Calculated properties

crystal; symmetry; case; theory; remark; result; observed
CuGe2As3; No. 9; under 1 GPa; r2SCAN; -; volume 22 Å³/atom; -
C25H23NSe; No. 5; -; rVV10; doubtful; mean electron mass 2.71 m_e; -
AgRu4MoNb2; No. 123; biaxial ε_∥ = -3%, (001) plane; LDA (VWN); -; density of states within about 0.2 eV of the Fermi level 0.834 states/eV per atom; -
NiSe2; No. 164; -; rev-vdW-DF2; -; "density of states within about 0.2 eV of the Fermi level 0.487 states/eV per atom; mean Fermi velocity 5.150 10⁵ m/s"; -
CCrMo; No. 156; -; MGGAC; -; density of states within about 0.2 eV of the Fermi level 0.676 states/eV per atom; -
SrGeF6; R-3m; -; SOGGA; -; bulk modulus 64 GPa; -
Bi2Fr9Sb; No. 71; biaxial ε_∥ = -2.25%, (010) plane; r2SCAN; -; theoretical smallest direct gap 0.500 eV; -
BiAsS4; I-4; -; SCAN+rVV10; doubtful: it relaxed to a cell whose proportions differ from the given one's by over 8%; hole mass (harmonic mean over directions) 0.642 m_e; -
Cu6Ag6RuCo3; No. 6; -; HISS; -; theoretical band gap 0.0 eV; -
SrSn2Te3; P-3m1; -; HSE12; -; lowest optical phonon at the zone centre (negative if imaginary) 17.23 cm⁻¹; -
HfNi2Ru4Zn; Amm2; -0.75% biaxial strain in the (001) plane; PET-OMAD-S (machine-learned potential); -; "energy relative to the unstrained cell 1.693 meV/atom; mean in-plane stress, positive in tension -2.750 GPa"; -
BaAsO3; No. 225; -; r2SCAN; -; energy of formation -2.1 eV/atom; -
Cr3Si-type PtNb3; -; biaxial ε_∥ = -2%, (110) plane; HSE12s; -; "density of states within about 0.2 eV of the Fermi level 0.998 states/eV per atom; energy relative to the unstrained cell 16.13 meV/atom; mean in-plane stress, positive in tension -7.669 GPa"; -
BaCa2NP; P4/mmm; at 3 GPa; r2SCAN; -; volume 23 Å³/atom; -
InFeMn; No. 62; -; r2SCAN; -; "density of states within about 0.4 eV of the Fermi level 0.523 states/eV per atom; spin polarisation near the Fermi level -40.17 %; shear modulus (Hill average) 40.82 GPa; Young's modulus (Hill average) 107.6 GPa; largest spin moment on one atom 3.730 μB; Poisson's ratio (Hill average) 0.318"; -
VNiO4; No. 74; -; r2SCAN; -; largest spin moment on one atom 0.884 μB; -
C28H18N2O2; No. 14; under 1.5 GPa; non-SCC DFTB+LJ (tight binding); -; theoretical smallest direct gap 1.047 eV; C28H18N2O2 (P21/c): optical gap 1.7 eV (film, UV-vis absorption edge)
Mg4CsSbAs2; No. 123; biaxially strained by +2% in the (100) plane, cell otherwise fixed; r2SCAN; -; mean electron mass 0.23 m_e; -
TiTaSi; No. 129; -; LDA; -; density of states within about 0.2 eV of the Fermi level 0.558 states/eV per atom; -
CuRhCr2; No. 123; -; PBEsol; -; net moment 0.0 μB/atom; -
HgCd3SeS3; No. 46; -; HSE06; -; theoretical band gap 1.4 eV; -
AlSc4YN6; No. 156; -; HSE06; -; "density 4.648 g/cm³; mean distance to the nearest neighbour 2.228 Å; lattice constant a 3.179 Å; lattice constant c 15.50 Å; mean distance from the Al site to its 6 nearest neighbours 2.149 Å"; -
Ga2BAs2Sb; No. 156; -; r2SCAN; -; "density 5.451 g/cm³; mean distance to the nearest neighbour 2.320 Å; lattice constant a 3.894 Å; lattice constant c 19.57 Å; mean distance from the B site to its 4 nearest neighbours 2.291 Å"; -
Ti2KF7; No. 65; -; HSE06; doubtful: it includes the strain energy of another functional's geometry; energy of formation -3.5 eV/atom; -